Calculated properties

At the r²SCAN-L level, Ta₂W₅ (space group #139) shows a volume of 16.6 Å³/atom. At the PET-OMAD-S (machine-learned potential) level, TiWC (space group #157) shows a volume of 12.4 Å³/atom. At the HSE06+D3(BJ) level, NbWS₃Se (space group #156) shows a volume of 17.9 Å³/atom. According to HSE12, Al₃NPAs (space group #156) (-0.5% isotropic strain within the (11-20) plane) has a volume of 17.3 Å³/atom. Experiment gives GaP (F-43m) a volume of 20.24 Å³/atom (diffraction). According to GFN1-xTB (tight binding), gallium phosphide (GaP) (space group #194) has a volume of 18.9 Å³/atom. At the HSE06 hybrid DFT level, Sn₅GeSi₃C (space group #8) (P = 1 GPa) shows a volume of 24.4 Å³/atom. According to rev-vdW-DF2, ordered Si₀.₅Ge₀.₁₂₅Sn₀.₃₇₅ (space group #25) (P = 0.5 GPa) has a volume of 25.8 Å³/atom. According to B1WC, BeP (space group #12) has a volume of 14.5 Å³/atom. According to SOGGA, HfZr3V4Ge4 (space group I4mm) has a volume of 16.2 Å³/atom. At the r2SCAN meta-GGA level, Cd₃Mg₂Se₂Te₃ (space group #160) shows a volume of 31.9 Å³/atom. At the HSE06 hybrid DFT level, LaRh₂B₂N (space group #139) shows a volume of 12.4 Å³/atom. Experiment gives Si (Fd-3m) at ambient pressure a volume of 20.02 Å³/atom (diffraction). At the SevenNet-0 (machine-learned potential) level, bct silicon (space group #139) (P = 6 GPa) shows a volume of 20.0 Å³/atom.